1. AuP2I (Pmma): PET-OMAD-S (machine-learned potential) (remark: doubtful: it relaxed to a cell whose proportions differ from the given one's by over 8%) volume per atom 23 Å3/atom
2. In₂GaSb₃ (#156), neutral In vacancy (V_{In}) (site 2 of 2), 24-atom simulation cell, with respect to the elemental phases: PBEsol defect formation energy 2.1 eV
3. (11-20) CaCuP surface (#194), 4.0-Å-thick slab: r²SCAN electron affinity 2.7 eV
4. (100) BaZnAsF surface (#129), 8.4-Å-thick slab: HSE06 calculated band-gap energy 1.8 eV
5. (010) SnSiO₄ surface (#65), 12.9-Å-thick slab: HSE06@PBE ionization potential 8.6 eV
6. TiO2-II (Pbcn), (001) surface, 9.8 Å film: GLLB-SC calculated E_g (direct) 4.604 eV; vs expt.: bulk TiO2 (anatase, I41/amd): smallest direct gap 3.98 eV (experiment quoted from earlier work)
7. purple plague (AuAl₂) (#225), (111) slab, 13.9-Å-thick slab: LDA γ_surf 1.3 J/m^2
8. (11-20) AuCuSn₂ surface (#164), 8.5-Å-thick slab: PBEsol work function φ 4.6 eV